K2U3O8(TeO3)2 (P-1): theory against experiment

Volume
- calculated, DFT-r2SCAN: 17.08 Å³/atom
- measured: 16.63 Å³/atom (diffraction)